Compound	Space group	measured	Method	E_f [eV/atom]
MgPtZn	Imma	-	PBEsol	-0.63
Zr3NbAs4	Pm-3m	-	r2SCAN	-1.03
CoAs2O4	P42/mbc	-	r2SCAN+U	-1.36
SrNiO2	Pmmm	-	r2SCAN+U	-1.99
LuScSeS	R3m	-	r2SCAN	-1.96
Cu2S	P21	Cu2S (P21/c): formation enthalpy = -19 kcal/mol (crystalline, from alpha sulfur)	r2SCAN	-0.18
La6Sc4Ga3Al2BO24	I-4	-	HSEsol	-3.31
RbGaF3	P4/nmm	-	r2SCAN	-2.74
MgPt3	P63/mmc	MgPt3 (Pm-3m): formation enthalpy = -178 kJ/mol (powder, 298 K, solution calorimetry in tin)	r2SCAN	-0.58
PtZn3	Pm-3m	-	r2SCAN	-0.40
Cs8K4SiTe3F10	I4/mmm	-	HSE06	-2.35
Hf3ZrO8	P1	-	r2SCAN	-3.79